DFT results

Calculations on Fe4Mn3O12Tl (space group C2/m, No. 12) with DFT-r2SCAN yield a net spin moment of 0.20 Bohr magnetons per atom. Calculations on Al2As2GaP (space group P3m1, No. 156) (+1.5% biaxial strain in the (0001) plane) with CHGNet 0.3.0+D3(BJ) (machine-learned potential) yield an atomic volume of 21.9 Å³/atom. Calculations on AlAsGa2P2 (space group I-4m2, No. 119) with DFT-PBEsol yield a formation energy of -0.42 eV per atom. Calculations on a sheet of SSeZr (-0.8% biaxial strain in its plane) with GLLB-SC yield a CBM effective mass of 0.42 m_e. Calculations on wurtzite aluminum nitride with DFT-r2SCAN (remark: without LO-TO splitting) yield a maximum zone-center phonon frequency (no LO-TO splitting) of 743 cm⁻¹. As measured, AlN (F-43m) has a highest zone-centre phonon of 646 cm⁻¹ (film, infrared spectroscopic ellipsometry). Calculations on TiSe (space group P63/mmc) (on the lattice of TiS) with DFT-PBEsol yield a nearest-neighbor distance averaged over all atoms of 2.449 Å and an average distance from the Se site to its 6 nearest neighbors of 2.449 Å. Calculations on chalcopyrite zinc germanium arsenide (+1.5% uniaxial strain along [001]) with DFT-PBE yield a mean ε_trans of -0.464 %. Calculations on ordered MgGe0.5Si0.5N2 (space group Pc, No. 7) (+1.5% shear strain between [100] and [010]) with HSEsol yield a calculated direct band gap of 5.050 eV.